DFT results

PBEsol predicts that scheelite-type barium tungstate in I4<sub>1</sub>/a, no. 88 has a lowest zone-centre optic mode frequency (negative when imaginary) of 58.67 cm-1, an average electronic part of the relative permittivity of 3.548, a directionally averaged long-wavelength refractive index of 1.884 and a refractive index difference n<sub>e</sub> − n<sub>o</sub> of 0.003. When it is measured, the refractive index is 1.84. LDA predicts that SnCdTe2 in P3m1 (+3% biaxial strain in the (0001) plane) has a lowest zone-centre optic mode frequency (negative when imaginary) of 16.12 cm-1. PET-OMAD-S (machine-learned potential) gives InZnZr<sub>2</sub> in Pmmm, no. 47 a lowest zone-centre optic mode frequency (negative when imaginary) of 106.5 cm-1. r²SCAN+D3(BJ) gives HfZrPtS6 in P3m1 a lowest zone-centre optic mode frequency (negative when imaginary) of 22.94 cm-1. PBEsol predicts that AlTa<sub>2</sub>B in P6<sub>3</sub>/mmc, no. 194 has a lowest zone-centre optic mode frequency (negative when imaginary) of 64.64 cm-1, an e-ph resistivity at 300 K (I ∥ ab) of 11.72 μΩ-cm, a phonon-limited resistivity along the c axis at 300 K of 12.55 μΩ-cm, an electron-phonon interaction constant lambda of 0.177 and an electron mean free path at 300 K of 17.56 nm. PBEsol predicts that SnGe<sub>2</sub>S<sub>6</sub> in C2/c, no. 15 (on the lattice of SnGe2Se6) has a lowest zone-centre optic mode frequency (negative when imaginary) of 16.40 cm-1, an average electronic part of the relative permittivity of 5.781 and a directionally averaged long-wavelength refractive index of 2.404. PET-OMat-S (machine-learned potential) predicts that Al<sub>2</sub>In<sub>3</sub>P<sub>4</sub>Sb in R3m, no. 160 (on the lattice of In3Ga2P4Sb) has a lowest zone-centre optic mode frequency (negative when imaginary) of 30.17 cm-1. PBEsol gives Ga2Al5As5P2 in R3m a lowest zone-centre optic mode frequency (negative when imaginary) of 39.96 cm-1, an average lattice thermal conductivity at 300 K of 46.34 W/(m K), a lattice thermal conductivity perpendicular to the c axis at 300 K of 49.85 W/(m K), a phonon thermal conductivity along the c-axis at 300 K of 39.32 W/(m K) and an isotopically pure lattice thermal conductivity κ<sub>pure</sub> at 300 K, averaged over x, y and z of 46.84 W/(m K).